Calculated properties

We ran SevenNet-0 (machine-learned potential) on orthorhombic NbS₂F [Amm2] (remark: without LO-TO splitting) and found that its ω_max(Γ) is 571 cm⁻¹.
When K2BrI [P4/mmm] is calculated with DFT (PBE) (remark: without LO-TO splitting), the ω_max(Γ) is 132 cm⁻¹.
We ran DFT (PBEsol) on cubic TaNbW₂ [F-43m] (pressure: 6 GPa) (remark: without LO-TO splitting) and found that its ω_max(Γ) is 246 cm⁻¹.
When tetragonal yttrium phosphate (applied [100]–[001] shear of +6.75%) is calculated with DFT (PBEsol) (remark: without LO-TO splitting), the ω_max(Γ) is 1045 cm⁻¹. Measurements on unstrained YPO4 (I41/amd) find a highest zone-centre phonon of 1056 cm⁻¹ (295 K, micro-Raman).
We ran DFT (PBE) on delta′-NbN [P63/mmc] (remark: without LO-TO splitting) and found that its ω_max(Γ) is 533 cm⁻¹.
When tetragonal Pt₃Ni₃As₂ [P-4m2] is calculated with PET-OMat-S (machine-learned potential) (remark: without LO-TO splitting), the ω_max(Γ) is 221 cm⁻¹.
When TaVSe5 [Cmmm] is calculated with PET-MAD-S 1.6 (machine-learned potential) (remark: without LO-TO splitting), the ω_max(Γ) is 316 cm⁻¹.
When trigonal GeSi₃ [P3m1] (ε_biax = +2.4% in the (0001) plane) is calculated with PET-OMat-S (machine-learned potential) (remark: without LO-TO splitting), the ω_max(Γ) is 457 cm⁻¹. Measurements on Si0.75Ge0.25 (diamond-type random alloy, Fd-3m) find a highest zone-centre phonon of 502 cm⁻¹ (film, 300 K, Raman scattering).